Calculated properties

Within optB88-vdW, a two-dimensional (2D) nanosheet of ordered InTe₀.₅Se₀.₅ (Cm) (2L) is found to have a computed band gap of 0.87 eV.
Within HSE06 hybrid DFT, the (010) AgBiO₂ surface (C2/m) (slab thickness = 3.5 Å) is found to have a computed band gap of 3.06 eV.
In experiments on bulk NiAl3 (Pnma), the band gap is 0 eV (metallic, no gap). Within DFT (PBEsol), the (010) D011 nickel trialuminide surface (slab thickness = 7.3 Å) is found to have a computed band gap of 0.00 eV.
Within PBE+D3(BJ), a two-dimensional (2D) nanosheet of TbLaTe₆ (Amm2) (2L) (remark: not the ground state) is found to have a computed band gap of 0.00 eV.
Within DFT (PBE), Cd₂BiSbGa₂S₈ (C2) is found to have a computed band gap of 1.18 eV.
Cd2HfZrO6 (R3) was studied in DFT (PBE), where its computed band gap equals 2.34 eV.
Hf₃MoN₂ (C2) was studied in optB88-vdW, where its computed band gap equals 0.00 eV.
When bulk SrPtAs (P63/mmc) is measured, the band gap is 0 eV (a metal, no gap). the (112̄0) SrPtAs surface (P6₃/mmc) (slab thickness = 4.3 Å) was studied in DFT (PBE), where its computed band gap equals 0.00 eV.